NaBaSbS3 (P21/c): theory against experiment

### Volume
| source | value | notes |
|---|---|---|
| experiment | 26.95 Å³/atom | 296 K, diffraction |
| DFT-r2SCAN | 27.59 Å³/atom | calculated |
| r2SCAN+rVV10 | 26.95 Å³/atom | calculated |